Computed values

[PET-OMat-S (machine-learned potential)] HfCrN₂ in P4/mmm (remark: without LO-TO splitting): ω_max(Γ) = 515 1/cm
[PBEsol] VWC2 in Pmm2: transverse sound velocity v_t of the polycrystalline aggregate = 4.291 km s⁻¹, Debye temperature (elastic) = 665.2 K
[PBE] Al₄AsPSb₂ in P1: CBM effective mass = 0.19 m0
[GLLB-SC] SnPb3Se3Te in Pm: CBM effective mass = 0.18 m0
[GFN1-xTB (tight binding)] wurtzite SiGe in P63mc: arithmetic mean of the Voigt and Reuss shear moduli = 38.04 GPa, Young's modulus E in the Hill approximation = 97.74 GPa, energy difference ΔE with respect to the P3m1 phase = 23.59 meV per atom, ν (Hill average) = 0.285, Vickers hardness (empirical model) = 5.744 GPa
[r2SCAN] NbTa in P4/nmm: mass density = 12.60 g/cm3, mean NN distance = 2.859 Å, unit cell dimension a = 3.302 Å, c lattice constant = 13.24 Å, avg. 1NN shell distance (Ta site) = 2.985 Å
[MACE-MPA-0 (machine-learned potential)] Pt3Zn5 in Pmm2, +1.5% biaxial strain in the (001) plane, other dimensions held: strain energy per atom = 5.501 meV per atom, average in-plane stress (tensile positive) = 3.795 GPa
[GFN1-xTB (tight binding)] SnW₃SSe₇ in P3m1 (remark: doubtful: it relaxed to a cell whose proportions differ from the given one's by over 8%): V/N = 18.8 Å^3/atom
[PET-OMat-S (machine-learned potential)] CrNbO₄ (chromium niobate) in Pmn2₁: arithmetic mean of the Voigt and Reuss shear moduli = 55.81 GPa, Young's modulus E in the Hill approximation = 139.2 GPa; vs lab value: CrNbO4 (alloy, P42/mnm): shear modulus = 100 GPa, Young's modulus = 253 GPa
[GW (G₀W₀@PBE)] AlN (aluminum nitride), ε_[112̄0] = -0.75%, uniaxial: calculated minimum direct band gap = 5.842 eV; vs lab value: unstrained AlN (wurtzite, P63mc): band gap = 6.2 eV (300 K, direct)
[PBE+U] MnSrGe₂O₇ in Cmcm: net magnetic moment μ = 0.00 μB/atom
[SevenNet-l3i5 (machine-learned potential)] Al₃Co in P4₂/mnm: lowest zone-centre optic mode frequency (negative when imaginary) = 33.30 1/cm
[PBEsol] Ba2LaCu3O7 in Pmmm, +2% biaxial strain in the (001) plane (remark: doubtful): strain energy per atom = 8.113 meV per atom, average in-plane stress (tensile positive) = 4.996 GPa
[PBEsol] Cu₄ScY₃ in Im3̄m, biaxial ε_∥ = +3%, (001) plane (remark: doubtful: the k-mesh, or the interpolation on it, may be too coarse): mean density of states in a window of roughly ±0.2 eV centred on E_F = 0.664 states/eV per atom
[PBEsol] TiSc₂O₅ in Cmc2₁: unit cell dimension a = 3.833 Å, b-axis length = 10.11 Å, c lattice constant = 10.19 Å, mass density = 3.665 g/cm3, mean NN distance = 1.956 Å
[PBE+U] NaLa2VO6 in C2/m: net magnetic moment μ = 0.00 μB/atom